Computed values

1. rock-salt ScSb [Fm-3m]: DFT (PBE) N(E_F) 0.174 states/eV per atom, average Fermi velocity 6.599 10⁵ m/s
2. GaAl2Sb3 [Imm2], +2% strain along the [010] axis, no transverse cell relaxation: DFT (PBE) mean NN distance 2.706 Å, d_min(Ga–first shell) 2.704 Å, longest Ga–X distance (X = first-shell neighbor) 2.720 Å
3. Mo2Zr2Se3Te5, 2D sheet: DFT (PBE) DOS near E_F (about ±0.2 eV) 0.678 states/eV per atom
4. SiC (carborundum) [P-6m2]: SCAN DOS near E_F (about ±0.2 eV) 0.257 states/eV per atom, average Fermi velocity 11.57 10⁵ m/s
5. Sn3SiO8 [Cmmm], at 20 GPa: HSE06 hybrid DFT calculated minimum direct energy gap 3.840 eV
6. IrCu [R-3m]: MACE-MPA-0 (machine-learned potential) heat of formation 0.09 eV/atom
7. La2PN [P4/mmm]: DFT (PBE) heat of formation -1.19 eV/atom
8. zincblende boron monophosphide, +3% uniaxial deformation along [111]: GFN1-xTB (tight binding) (remark: without LO-TO splitting) highest Γ-point phonon frequency 775 cm⁻¹ [expt.: unstrained BP (zinc blende, F-43m): highest zone-centre phonon 794 cm⁻¹ (300 K, Raman scattering)]
9. Sn2PtS5Se [Cm], +2% (100) biaxial strain: HSE06@PBE calculated minimum direct energy gap 1.667 eV
10. B2 CuPd [Pm-3m], +2% biaxial strain in the (001) plane: AM05 (remark: without LO-TO splitting) highest Γ-point phonon frequency 219 cm⁻¹
11. Zn2Hg2SeTe3 [Pmm2]: SevenNet-0 (machine-learned potential) lowest ω_opt(Γ) (< 0 if imaginary) 25.19 cm⁻¹
12. LiMgPt4 [P-6], +3.6% (0001) biaxial strain, out-of-plane dimension fixed: DFT (PBEsol) calculated band gap E_g 0.00 eV
13. NiC3Sb4 [I-42m], at 4 GPa: PET-OMat-S (machine-learned potential) volume 17.9 Å³ per atom
14. WMoSe4 [Pmmn], -1.5% uniaxial deformation along [001]: GFN1-xTB (tight binding) calculated minimum direct energy gap 1.346 eV [expt.: unstrained WMoSe4 (alloy, P63/mmc): smallest direct gap 1.6 eV (80 K, reflectance)]
15. Hg3SeTe2 [P-3m1]: DFT (PBEsol) (remark: doubtful) DOS near E_F (about ±0.2 eV) 0.469 states/eV per atom
16. trigonal Se [P3221], -3.6% biaxial strain in the (10-10) plane: vdW-DF-cx E(ε) − E(0) 13.47 meV/atom, avg. in-plane stress (+ = tension) -2.329 GPa